Computed values

Zr4Al [I4/m]
functional: optB88-vdW
mean atomic volume: 22 Å3/atom

LaNiP [I41md]
functional: OFR2
mean atomic volume: 19 Å3/atom

ordered Sn0.6Si0.4 [Imm2]
functional: HISS
mean atomic volume: 28 Å3/atom

wurtzite aluminium antimonide, (0001) biaxial strain, ε = -0.75%
functional: r2SCAN meta-GGA
mean atomic volume: 29 Å3/atom
experiment: unstrained AlSb (F-43m): volume 28.86 Å³/atom (diffraction)

Ga2BP3 [Cmc21]
functional: DFT (PBEsol)
mean atomic volume: 17 Å3/atom

Rb2InBiCl6 [R3]
functional: r2SCAN meta-GGA
mean atomic volume: 35 Å3/atom

Cd3HgS3Se [Pm]
functional: AM05
mean atomic volume: 26 Å3/atom

Ba3Hf2S7 [I4/mmm]
functional: PET-OMat-S (machine-learned potential)
mean atomic volume: 27 Å3/atom

Ti2CuPd5 [I4/mmm], (001) biaxial strain, ε = -1.2%
functional: EAM (force field)
mean atomic volume: 15 Å3/atom

WNbSiGe [Pmm2]
functional: PET-OMAD-S (machine-learned potential)
mean atomic volume: 16 Å3/atom

strontium thioaluminate (SrAl2S4) [I422], (110) biaxial strain, ε = +0.8%
functional: r2SCAN meta-GGA
mean atomic volume: 24 Å3/atom

ScInNb2O8 [P2]
functional: r2SCAN meta-GGA
mean atomic volume: 12 Å3/atom

RbPdO6Br [P312]
functional: DFT-LDA
mean atomic volume: 15 Å3/atom

HfAl7 [Fm-3m]
functional: HSE06 hybrid DFT
mean atomic volume: 17 Å3/atom

potassium trifluorostannate(II) (KSnF3) [P21/m]
functional: PET-MAD-S 1.6+D3(BJ) (machine-learned potential)
mean atomic volume: 19 Å3/atom
experiment: KSnF3 (P-1): volume 19.00 Å³/atom (293 K, diffraction)

zinc metavanadate (ZnV2O6) [Amm2]
functional: r2SCAN meta-GGA
mean atomic volume: 15 Å3/atom
experiment: ZnV2O6 (C2): volume 11.07 Å³/atom (diffraction)